Computed values

AgCu2AsS4 [I-42m, tetragonal] by MACE-MPA-0 (machine-learned potential) → elastic stiffness coefficient c44 21.68 GPa, νH 0.354, longitudinal wave speed cL in a polycrystal 4.179 km/s, transverse wave speed cT in a polycrystalline solid 1.987 km/s, elastic-constant Debye temperature TD 245.5 K
ScPdSi [P63/mmc] by PET-MAD-S 1.6 (machine-learned potential) → elastic stiffness coefficient c44 63.54 GPa, νH 0.270, longitudinal wave speed cL in a polycrystal 5.880 km/s, transverse wave speed cT in a polycrystalline solid 3.303 km/s, elastic-constant Debye temperature TD 429.9 K; vs observed: ScPdSi (orthorhombic TiNiSi type, Pnma): Debye temperature = 354 K (calorimetric, heat capacity)
KAlGe [P-6m2, hexagonal] by MACE-MPA-0 (machine-learned potential) → elastic stiffness coefficient c44 13.83 GPa, νH 0.241, longitudinal wave speed cL in a polycrystal 4.722 km/s, transverse wave speed cT in a polycrystalline solid 2.758 km/s, elastic-constant Debye temperature TD 296.6 K
AuRhS2 [R-3m, rhombohedral] by SevenNet-l3i5 (machine-learned potential) → elastic stiffness coefficient c44 11.04 GPa, νH 0.409, longitudinal wave speed cL in a polycrystal 4.155 km/s, transverse wave speed cT in a polycrystalline solid 1.632 km/s, elastic-constant Debye temperature TD 204.1 K
Hg5SSe4 [I-4, tetragonal] by PET-OMat-S (machine-learned potential) → elastic stiffness coefficient c44 22.06 GPa, νH 0.344, longitudinal wave speed cL in a polycrystal 2.884 km/s, transverse wave speed cT in a polycrystalline solid 1.407 km/s, elastic-constant Debye temperature TD 151.4 K
TaTi5C3 [P31m, trigonal] by PET-OMAD-S (machine-learned potential) → elastic stiffness coefficient c44 39.35 GPa, νH 0.288, longitudinal wave speed cL in a polycrystal 6.154 km/s, transverse wave speed cT in a polycrystalline solid 3.357 km/s, elastic-constant Debye temperature TD 473.4 K
KCaSb [P63/mmc] by PET-OMAD-S (machine-learned potential) → elastic stiffness coefficient c44 23.91 GPa, νH 0.212, longitudinal wave speed cL in a polycrystal 3.958 km/s, transverse wave speed cT in a polycrystalline solid 2.392 km/s, elastic-constant Debye temperature TD 251.4 K
TaNbCN [P-3m1] by PET-MAD-S 1.6 (machine-learned potential) → elastic stiffness coefficient c44 193.9 GPa, νH 0.242, longitudinal wave speed cL in a polycrystal 6.359 km/s, transverse wave speed cT in a polycrystalline solid 3.711 km/s, elastic-constant Debye temperature TD 545.5 K